## CaSiN2 (P212121)
r2SCAN results
volume per atom: 12 Å^3/atom
expt.: CaSiN2 (Pbca): volume = 12.11 Å³/atom (150 K, diffraction)

## AgS₈Se (C2)
PBE results
volume per atom: 33 Å^3/atom

## CsCuS₃Zr (Cmcm)
PBE results
volume per atom: 24 Å^3/atom

## LaTi2Ge2 (I4/mmm)
r²SCAN+rVV10 results
volume per atom: 21 Å^3/atom

## LaMnSb₂ (P4/nmm)
r2SCAN results
volume per atom: 27 Å^3/atom

## Ge₂O₇PdSr₂ (C2/c)
r2SCAN results
volume per atom: 14 Å^3/atom

## Br₂CaClCs (Imma)
PBE results
volume per atom: 36 Å^3/atom

## Ir₂Si₂Th (I4/mmm)
PBEsol results
volume per atom: 17 Å^3/atom

## Li2CrO3 (Immm)
HSE06 results
volume per atom: 8 Å^3/atom

## CoMnTe₃Zn (Imm2)
r2SCAN results
volume per atom: 29 Å^3/atom

## LaO₇Os₂Rb (P4/mmm)
r2SCAN results
volume per atom: 15 Å^3/atom

## N₄Ti₂Zr (Pnma)
r2SCAN results
volume per atom: 12 Å^3/atom

## CoCr₂O₄ spinel
r2SCAN results
volume per atom: 10 Å^3/atom
expt.: volume = 10.34 Å³/atom (diffraction)

## CuFe₁₃Pr₆ (I4/mcm)
r2SCAN results
volume per atom: 19 Å^3/atom

## AsCsMn₄N₂ (P4/mmm)
r2SCAN results
volume per atom: 17 Å^3/atom

## F₆OS₂Se (P1)
r²SCAN+D3 results
volume per atom: 18 Å^3/atom

## CrLiO₄V (P2/m)
r²SCAN+U results
volume per atom: 9 Å^3/atom

## AuCdSn₃ (R3̄m)
r2SCAN results
volume per atom: 29 Å^3/atom

## Ge₄Mn₃NaO₁₂ (Im3̄)
r2SCAN results
volume per atom: 10 Å^3/atom

## BeFe₂O₄ (Fd3̄m)
PBE+U results
volume per atom: 10 Å^3/atom

## Bi4I (C2/m)
r²SCAN+D4 results
volume per atom: 38 Å^3/atom

## Os₄ReSiV₃ (R3̄)
r2SCAN results
volume per atom: 13 Å^3/atom

## Ca₃Cd₄Si₂ (Cm)
r2SCAN results
volume per atom: 24 Å^3/atom

## Ni2CrO5 (I41/amd)
r2SCAN results
volume per atom: 11 Å^3/atom